First-principles data

## Nb2ZnC (P63/mmc)
LAK results
near-Fermi-level density of states (DOS, window half-width ≈ 0.2 eV): 0.312 states/eV per atom

## Mg<sub>3</sub>O<sub>8</sub>Si<sub>2</sub>Zn (Cm), uniaxially strained by +2% along [001]
r²SCAN results
calculated electronic band gap: 4.36 eV

## Hg<sub>5</sub>Se<sub>2</sub>Te<sub>3</sub> (R3m), uniaxially strained by +1.5% along [1-100]
SevenNet-l3i5 (machine-learned potential) results
strain energy E<sub>s</sub>: 0.855 meV atom⁻¹
tension-positive uniaxial stress: 0.537 GPa

## LaPdAuAg (R3m)
PBEsol results
ρ(300 K): 25.7 micro-ohm cm

## Br<sub>2</sub>Cl<sub>4</sub>Cs<sub>2</sub>Pb (I4/mmm), in the Cs<sub>2</sub>GeCl<sub>4</sub>Br<sub>2</sub> lattice
HSE06 results
calculated electronic band gap: 2.06 eV

## BaSn<sub>2</sub>SrZn<sub>2</sub> (P-3m1)
vdW-DF3-opt2 results
near-Fermi-level density of states (DOS, window half-width ≈ 0.2 eV): 0.246 states/eV per atom

## PdPt2Sb2 (R-3m)
HSE06 results
B<sub>0</sub>: 136 GPa

## AlFe<sub>6</sub>GaSi<sub>4</sub> (I4/mmm), uniaxially strained by +1.5% along [001]
r²SCAN results
lowest optical phonon frequency at Γ (imaginary shown as negative): 146.7 cm^-1

## As<sub>4</sub>Ga<sub>4</sub>InSb (Imm2)
PET-MAD-S 1.6 (machine-learned potential) results
formation energy from the elements: -0.37 eV per atom

## AuCaInLa (F-43m)
MACE-MPA-0 (machine-learned potential) results
polycrystalline P-wave velocity: 3.237 km/s
transverse sound velocity v<sub>t</sub> of the polycrystalline aggregate: 1.608 km/s
Debye temperature from elastic constants: 177.3 K

## RbRhTe<sub>2</sub> (R-3m)
r²SCAN results
lowest optical phonon frequency at Γ (imaginary shown as negative): 63.35 cm^-1
average lattice thermal conductivity at 300 K: 2.878 W/(m K)
in-plane (⊥ c) lattice thermal conductivity at 300 K: 3.583 W/(m K)
c-axis lattice thermal conductivity at 300 K: 1.467 W/(m K)
average κ<sub>L</sub> at 300 K (isotopically pure): 2.900 W/(m K)

## indium monosulfide (Fmm2)
SevenNet-l3i5+D3(BJ) (machine-learned potential) results
cell volume per atom: 27.0 A^3/atom
experimental value: InS (Pnnm): volume = 23.29 Å³/atom (diffraction)

## NbO<sub>12</sub>Y<sub>6</sub> (R-3)
PBEsol results
near-Fermi-level density of states (DOS, window half-width ≈ 0.4 eV): 0.554 states/eV per atom

## Ga<sub>3</sub>Ge<sub>3</sub>S<sub>2</sub>Sb<sub>3</sub>Se (P31m), [11-20] axis strained by +2%, remaining dimensions unchanged
MACE-MPA-0+D3(BJ) (machine-learned potential) results
lowest optical phonon frequency at Γ (imaginary shown as negative): 33.73 cm^-1

## CaCoP<sub>2</sub>Rh (I-4m2)
PBEsol+SOC results
near-Fermi-level density of states (DOS, window half-width ≈ 0.2 eV): 0.605 states/eV per atom
maximum local spin moment: 0.677 μB
maximum absolute local orbital moment: 0.007 μB

## CPbSiSn (R3m)
LDA results
formation energy from the elements: 0.69 eV per atom